Calculated properties

| Crystal | Symmetry | System | Method | Remark | Result | experimental value |
|---|---|---|---|---|---|---|
| TaVC2 | P4/mmm, No. 123 | - | PET-OMat-S (machine-learned potential) | - | bulk modulus 299 GPa | - |
| SrCaZr2O6 | P4/mmm, No. 123 | - | PBE | - | density 4.731 g/cm³; mean distance to the nearest neighbour 2.239 Å; lattice constant a 4.146 Å; lattice constant c 8.292 Å; mean distance from the Sr site to its 12 nearest neighbours 2.948 Å | - |
| paraelectric SbSI | Pnma | +1.2% uniaxial strain along [010] | LDA | - | volume 27.7 Å³ per atom | unstrained SbSI (Pnma): volume 29.73 Å³/atom (diffraction) |
| tungsten trisulphide | Pm-3m, No. 221 | biaxially strained by -2.4% in the (111) plane | GFN1-xTB (tight binding) | - | volume 24.9 Å³ per atom | - |
| magnesium silicon arsenide | P3m1, No. 156 | - | SCAN | - | energy of formation -0.21 eV per atom | - |
| Hg2PbP2 | P-4m2, No. 115 | - | PBE | doubtful | lowest optical phonon at the zone centre (negative if imaginary) -37.91 cm⁻¹ | - |
| InAlNSb | R3m | +2% biaxial strain in the (0001) plane | PBE | - | density of states within about 0.2 eV of the Fermi level 0.215 states/eV per atom | - |
| BeCd2ZnSe4 | Pm, No. 6 | (100) biaxial strain, ε∥ = +1.5%, ε⊥ = 0 | revPBE | - | hole mass (harmonic mean over directions) 0.288 m_e | - |
| Pb2HfSnO6 | Pmm2, No. 25 | biaxially strained by +2% in the (010) plane | r2SCAN | - | calculated band gap 3.16 eV | - |
| Sr2TiPbO6 | Amm2, No. 38 | - | PBE | - | lattice constant a 8.091 Å; lattice constant b 5.913 Å; lattice constant c 6.047 Å; density 6.041 g/cm³; mean distance to the nearest neighbour 2.075 Å; shortest distance from Sr to its first shell of neighbours 2.568 Å | - |
| GaAlNP | P3m1, No. 156 | P = 6 GPa | PBEsol0 | doubtful: the run may have ended in a false, metastable or unconverged electronic or spin state | calculated band gap 0.82 eV | - |
| Sr3CdIrO6 | R-3c, No. 167 | biaxially strained by +0.8% in the (0001) plane | LDA | - | volume 13.6 Å³ per atom | - |